Crystal	Space group	System	Functional	Remark	Result	experiment
fcc Ni(001) slab	-	21.1 Å thick layer	MEAM (force field)	-	surface energy 1.94 J/m2	Ni (Fm-3m): mean surface energy = 1.94 J/m² (at melting point, in vacuum, zero creep)
NbN (niobium nitride)	-	(11-20)-oriented slab, thickness ~9 Å, In replacing the outermost Nb atoms	PBE	-	density of states within about 0.2 eV of the Fermi level 0.299 states/eV per atom	-
Bi2O2Te(101) slab	I4/mmm, tetragonal	11.4 Å thick layer	r2SCAN	-	surface energy 0.43 J/m2	-
TiNbO4	Cmmm	-	PBEsol	-	energy of formation -2.87 eV/atom	-
2H-WTe2	P63/mmc	sheet, 3 layers	PBE	-	ionization energy 4.69 eV	-
BeCdSn2P4 (beryllium cadmium tin phosphide)	I-4, tetragonal	(100) slab, 11.3 Å thick layer	PET-OMAD-S (machine-learned potential)	-	surface energy 0.80 J/m2	-
fcc Al(111) slab	-	13.8 Å thick layer	RPBE+D3	-	surface energy 1.09 J/m2	Al (Fm-3m): mean surface energy = 0.98 J/m² (solid-vapor surface)
NbNiSi	F-43m	-	PBE	doubtful	density of states within about 0.4 eV of the Fermi level 0.854 states/eV per atom	-
zinc-blende AlAs	F-43m	Si substituting for As, 1 in 16	mBJ	-	calculated widest gap near the Fermi level 1.955 eV; calculated gap between filled and empty levels 0.000 eV	undoped AlAs (zinc blende, F-43m): band gap = 2.2 eV (300 K)
CSi3(11-20) slab	P3m1, trigonal	8.4 Å thick layer	PBE	-	ionization energy 4.52 eV	-
Ru2CoNiAl4	R-3m	Mo substituting for Ru, 1 in 8	PBEsol	-	density of states within about 0.4 eV of the Fermi level 0.384 states/eV per atom	-
BiSb3Te6	-	neutral Sb antisite on the Te site (SbTe) (site 5 of 6) in a sheet, 20-atom supercell	LDA	-	height between the outermost atoms 7.433 Å; mean outward shift of the defect site's first shell of neighbours -0.101 Å; largest shift of a host atom 0.111 Å	-
Sb2SeTe2	R3m, rhombohedral	-	HSE06@PBE	-	calculated band gap 0.23 eV	Sb2SeTe2 (R-3m): band gap = 0.34 eV (296 K, optical transmission)
HfPdSi (hafnium palladium silicide)	Pnma, orthorhombic	(001) slab, 7.5 Å thick layer	PBEsol	-	work function 4.00 eV	-
MoSn2S6 (molybdenum tin sulfide)	C2/m, monoclinic	ultrathin sheet, 2 monolayers	HSE03	-	largest spin moment on one atom 0.000 μB	-
ThCr2Si2-type SrCo2P2	I4/mmm	(101) surface, 3.5 Å film	PBE	doubtful	density of states within about 0.2 eV of the Fermi level 0.659 states/eV per atom; spin polarisation near the Fermi level -46.00 %	-
TiGaCl6 (titanium gallium chloride)	R3, rhombohedral	ultrathin sheet, 1 layer thick	rVV10	-	mean distance to the nearest neighbour 2.420 Å; height between the outermost atoms 2.754 Å; lattice constant a 6.221 Å	-
ordered Sn0.5Ge0.5O2	P-421m, tetragonal	-	HSE06	-	calculated smallest direct gap 2.842 eV	-
α-CsCl	-	-	PET-OMAD-S (machine-learned potential)	-	volume 33.5 Å³/atom	volume = 35.04 Å³/atom (diffraction)
Ge5Si7	R3	P substituting for Si (next to 2 Ge and 2 Si), 14.3% P	GFN1-xTB (tight binding)	-	calculated widest gap near the Fermi level 0.230 eV; calculated gap between filled and empty levels 0.000 eV	-
VTi3CN	Imm2, orthorhombic	-	PBE	-	energy of formation -0.93 eV/atom	-
zinc-blende GaAs	F-43m	-	PET-OMat-S (machine-learned potential)	-	shear modulus (Hill average) 38.56 GPa; Young's modulus (Hill average) 94.95 GPa; elastic constant C11 95.25 GPa; elastic constant C12 40.71 GPa; elastic constant C44 48.63 GPa; Poisson's ratio (Hill average) 0.231	shear modulus = 46.6 GPa, Young's modulus = 120.4 GPa (zincblende, isotropic polycrystal average), C11 = 119 GPa (300 K), C12 = 53.72 GPa (zincblende, single crystal, 298 K, adiabatic), C44 = 59.4 GPa (at room temperature, on a single crystal), Poisson's ratio = 0.25
ordered GaSb0.75P0.25	P-43m, cubic	Pb dopant on a Ga site (PbGa), 1 out of 16	r2SCAN	-	substitution energy 1.44 eV	-
ilmenite TiCoO3(0001) slab	-	13.8 Å thick layer	WC	-	net moment 0.60 μB/atom	-